## GaNi4Fe3 (space group I4/mmm)
r²SCAN results
shear modulus μ: 80 GPa
elastic modulus (E): 210 GPa

## Pt8Ni (space group I4/mmm), (110) surface
r²SCAN results
work function φ: 5.6 eV

## HgAs2O6 (space group P-31m)
r²SCAN results
bulk modulus K: 146 GPa

## Hf3GeO8 (space group I-42m), (112) surface
r2SCAN+rVV10 results
surface formation energy: 1.8 J/m²

## Ir2LiSi (space group Fm-3m), (331) surface
r²SCAN results
work function φ: 4.1 eV

## La2PbH2 (space group I4/mmm)
r²SCAN results
shear modulus μ: 27 GPa
elastic modulus (E): 69 GPa

## Al2SbAs (space group P-4m2)
r2SCAN+rVV10 results
E_form: -0.4 eV per atom

## FeNi2SbO6 (space group R3), (10-17) surface
r2SCAN+U results
remark: may be polar
surface formation energy: 1.5 J/m²

## Ni2Mg2H5 (space group P4/mmm), (102) surface, without spin polarization
GGA-PBEsol results
surface formation energy: 0.8 J/m²

## SnSc3B (space group Pm-3m)
r²SCAN results
density ρ: 4.37 g cm⁻³
energy above the convex hull of competing phases: -12 meV atom⁻¹
cohesive energy of the solid: 4.98 eV per atom
DOS(E_F): 0.24 per eV per atom

## NbTaO4 (space group C2/m)
G0W0@r2SCAN results
theoretical direct–fundamental quasiparticle gap difference (G₀W₀, electron–hole interaction neglected): 0.30 eV

## Zn2PI (space group I-42d)
r²SCAN results
density ρ: 4.67 g cm⁻³
energy above the convex hull of competing phases: -12 meV atom⁻¹
cohesive energy of the solid: 2.35 eV per atom

## Ga3Pt8Nd3 (space group C2/m), (20-1) surface
r²SCAN results
surface formation energy: 1.2 J/m²

## CsMgCl3 (space group P63/mmc)
HSE results
theoretical minimum direct energy gap: 6.80 eV
observed: band gap = 8.5 eV

## AlBa4SbO8 (space group Cmmm)
G0W0 with spin-orbit coupling results
theoretical band gap: 5.1 eV

## MoVHf (space group Imma), (103) surface
r²SCAN results
work function φ: 3.8 eV

## Ga3Nb5 (space group I4/mcm)
GGA-PBEsol results
density ρ: 8.50 g cm⁻³
DOS(E_F): 0.59 per eV per atom

## ZnSc3C (space group Imma)
r²SCAN results
E_form: -0.5 eV per atom

## Co3Ga2Sb2 (space group Immm)
r²SCAN results
average volume per atom: 15 A^3/atom

## SrTeO3 (space group P21/c)
HSE results
theoretical minimum direct energy gap: 5.11 eV

## FeMg2H6 (space group Fm-3m)
r²SCAN results
average volume per atom: 7 A^3/atom
observed: volume = 7.38 Å³/atom (diffraction)

## Pt2Ca2Ge (space group C2/c), (101) surface
r²SCAN results
surface formation energy: 0.9 J/m²

## V5MgO10 (space group P1)
r2SCAN+U results
net magnetization: 0.4 μB/atom

## Eu2MgH6 (space group P-3m1)
HSE results
maximum local magnetic moment: 6.77 μ_B
magnetic polarization J: 1.56 T
energy of the lowest non-ferromagnetic order relative to the ferromagnetic state: 6 meV per magnetic atom